DFT results

ordered In0.4Al0.6N (space group I-4m2, tetragonal), on the lattice of In2Ga3N5; r2SCAN; theoretical minimum direct band gap 1.290 eV
HfZr2 (space group P6/mmm, hexagonal), -1% biaxial strain in the (0001) plane; AM05; density of electronic states g(E) within roughly 0.2 eV on either side of the Fermi level 0.735 states/eV per atom; average v_F 4.021 10⁵ m/s; strain energy E_s 3.521 meV/atom; ⟨σ_∥⟩ (tension positive) -2.518 GPa
SnGe2Si5 (space group P3m1); r2SCAN (remark: without LO-TO splitting); top zone-centre optical mode 479 1/cm
27R-SiC, +1.5% uniaxial strain along [1-100]; GW (G₀W₀@r2SCAN); theoretical band gap 2.75 eV; vs experiment: unstrained SiC (phase not stated): band gap 3.23 eV (one of several polytypes)
Mg2Pt6B (space group Fm-3m, cubic); BEEF-vdW (remark: without LO-TO splitting); top zone-centre optical mode 588 1/cm
Pt5GaP (space group P4/mmm, tetragonal), -3% uniaxial strain along [110]; PBEsol (remark: without LO-TO splitting); top zone-centre optical mode 374 1/cm
Ti2HfRh3 (space group P4/mmm, tetragonal); PBEsol; heat of formation -0.77 eV/atom
Li2AgAl (space group F-43m); PET-OMat-S (machine-learned potential); atomic volume 15.7 Å³ per atom; vs experiment: volume 16.00 Å³/atom (diffraction)
RuCoNiAl3 (space group P4mm, tetragonal); SCAN; density of electronic states g(E) within roughly 0.4 eV on either side of the Fermi level 0.383 states/eV per atom
ordered ScTa0.5Nb0.5O4 (space group P-1, triclinic); LAK (remark: doubtful: it includes the strain energy of another functional's geometry); ScTaO4–ScNbO4 mixing energy (P21/c endmembers as reference) 0.192 meV/atom
ordered Cs1.5Li1.5As (space group R-3m, rhombohedral); WC; theoretical minimum direct band gap 1.332 eV
ZrTa2C (space group P63/mmc, hexagonal); PBEsol; lowest ω_opt(Γ) (< 0 if imaginary) -66.34 1/cm
Pt2CoAl (space group P4/mmm, tetragonal); MACE-MPA-0 (machine-learned potential); C44 116.0 GPa; VRH Poisson's ratio 0.318; longitudinal wave velocity of the polycrystalline aggregate 4.956 km s⁻¹; v_t (polycrystal) 2.561 km s⁻¹; Debye temperature Θ_D from the average sound velocity 353.9 K
CaCN2 (space group R-3m, rhombohedral); HSE06; theoretical band gap 4.83 eV
ZnNi4AlP (space group P4/mmm); r2SCAN; heat of formation -0.44 eV/atom
Ni5As (space group Cmmm, orthorhombic); MACE-MPA-0 (machine-learned potential); G_VRH 65.80 GPa; VRH Young's modulus 177.8 GPa; VRH Poisson's ratio 0.351; longitudinal wave velocity of the polycrystalline aggregate 5.632 km s⁻¹; v_t (polycrystal) 2.700 km s⁻¹; Debye temperature Θ_D from the average sound velocity 402.8 K